[PET-OMAD-S (machine-learned potential)] chalcopyrite CuInSe2 (I-42d): V/N = 24 Å³ per atom [experiment: volume 24.26 Å³/atom (diffraction)]
[DFT (PBEsol)] Ag-Co-Al compound AgCoAl (I4mm, #107), V_Al⁰ center, 27-atom cell, chemical potentials of the pure elements: defect formation energy = 2.4 eV
[vdW-DF2] SbGaSe₂Te (Cm, #8), sheet, 1 monolayer (remark: doubtful): VBM depth below vacuum = 4.8 eV
[HSE06 hybrid DFT] Si₃H, sheet: VBM depth below vacuum = 5.0 eV